Calculated properties

YbAuZn in Pnma was studied in r²SCAN, where its enthalpy of formation equals -0.72 eV per atom.
Pt6AgAuB2 in P6/mmm was studied in r²SCAN, where its enthalpy of formation equals -0.21 eV per atom.
Tl2InGaBr4 in P2/m was studied in r²SCAN+rVV10, where its enthalpy of formation equals -0.74 eV per atom.
TaMnFeCo in F-43m was studied in r²SCAN, where its enthalpy of formation equals -0.12 eV per atom.
SrNiAu11 in C2/m was studied in r²SCAN, where its enthalpy of formation equals -0.20 eV per atom.
LiPb2InBr6 in R3 was studied in r²SCAN+rVV10, where its enthalpy of formation equals -1.06 eV per atom.
Within r²SCAN, AcFeTh2N5 in I4/mcm is found to have an enthalpy of formation of -1.34 eV per atom.
Within r²SCAN, HoNiC2 in Amm2 is found to have an enthalpy of formation of -0.47 eV per atom.
Within r²SCAN, Sr2LaPuO6 in P2_1/c is found to have an enthalpy of formation of -3.30 eV per atom.
Within r²SCAN, TlAgSrF6 in P4_2nm is found to have an enthalpy of formation of -2.52 eV per atom.
Within r²SCAN+rVV10, C18H10N4 in C2/c is found to have an enthalpy of formation of 0.17 eV per atom.
Within r²SCAN, Ca2MgS3 in Immm is found to have an enthalpy of formation of -2.16 eV per atom.
Within r²SCAN+rVV10, Na3LaSm2Se6 in C2/m is found to have an enthalpy of formation of -1.99 eV per atom.
Within r²SCAN, SrAgSn in Pnma is found to have an enthalpy of formation of -0.55 eV per atom.
Pt2Ag6Au in C2/m was studied in r²SCAN, where its enthalpy of formation equals -0.03 eV per atom.
Within r²SCAN+U, RbPb2PuCl8 in P-1 is found to have an enthalpy of formation of -1.85 eV per atom.
Within r²SCAN, Nb4AuC2Sb in P-6m2 is found to have an enthalpy of formation of -0.46 eV per atom.
Within r²SCAN, Ag2PdCr2S6 in C2/m is found to have an enthalpy of formation of -0.58 eV per atom.
Within r²SCAN, Ta5Ga2Sn in Fmmm is found to have an enthalpy of formation of -0.24 eV per atom.
Within r²SCAN+rVV10, BaS2 in Immm is found to have an enthalpy of formation of -1.65 eV per atom.
CaSnSe2 in P4/mmm was studied in r²SCAN+rVV10, where its enthalpy of formation equals -1.38 eV per atom.
SrCu2Sb2O4Se2 in I4/mmm was studied in r²SCAN+rVV10, where its enthalpy of formation equals -1.29 eV per atom.
ScPtIn2 in Cmcm was studied in r²SCAN, where its enthalpy of formation equals -0.76 eV per atom.
Within r²SCAN+U, Ba3SrCo4O12 in Pmm2 is found to have an enthalpy of formation of -1.94 eV per atom.
Within r²SCAN+rVV10, Tl3NdDy2Te6 in C2/m is found to have an enthalpy of formation of -1.24 eV per atom.
Within r²SCAN, RbKPdH2 in I4mm is found to have an enthalpy of formation of -0.30 eV per atom.
C8H12N2O6 in P2_1/c was studied in r²SCAN+rVV10, where its enthalpy of formation equals -0.52 eV per atom.
Within r²SCAN, ScAu2 in I4/mmm is found to have an enthalpy of formation of -0.87 eV per atom. Experimentally, it has a formation enthalpy of -250.2 kJ/mol (high-temperature direct synthesis calorimetry).
SrLa2Se4 in Pnma was studied in r²SCAN+rVV10, where its enthalpy of formation equals -2.33 eV per atom.
Y2Ni3CuAs4 in P-4m2 was studied in r²SCAN, where its enthalpy of formation equals -0.80 eV per atom.
Tl2CrNpO8 in Cmmm was studied in r²SCAN, where its enthalpy of formation equals -1.77 eV per atom.
SmHCl2 in R3m was studied in r²SCAN+rVV10, where its enthalpy of formation equals -2.12 eV per atom.